At the CHGNet 0.3.0 (machine-learned potential) level, AlBAs2 (No. 160) (uniaxial strain ∥ [1-100]: -1%) shows a mean atomic volume of 18.0 Å³/atom.

According to DFT (PBEsol), C54 titanium disilicide ((001) in-plane biaxial strain of -2.4%) has a mean atomic volume of 13.2 Å³/atom. When unstrained TiSi2 (Fddd) is measured, the volume is 14.14 Å³/atom (diffraction).

At the PET-OMat-S (machine-learned potential) level, zinc-blende BeSe (F-43m) shows a mean atomic volume of 17.4 Å³/atom.

According to DFT (PBEsol), Ti3Pt3PbSi2 (Imm2) has a mean atomic volume of 17.8 Å³/atom.

At the DFT (PBEsol) level, MgCu2SiSe4 (Pmn21) shows a mean atomic volume of 21.6 Å³/atom. When it is measured, the volume is 21.98 Å³/atom (293 K, diffraction).

At the AM05 level, ZrCoNiSi2 (I-4m2) (-1% uniaxial strain along [001]) shows a mean atomic volume of 13.2 Å³/atom.

At the DFT (PBEsol) level, rhombohedral perovskite LaCuO3 (uniaxial strain ∥ [0001]: -1.2%) shows a mean atomic volume of 11.2 Å³/atom. When unstrained LaCuO3 (R-3c) is measured, the volume is 11.54 Å³/atom (diffraction).

According to HSE06 hybrid DFT, LiZn2ScSe4 (No. 121) (at 0.5 GPa) has a mean atomic volume of 24.3 Å³/atom.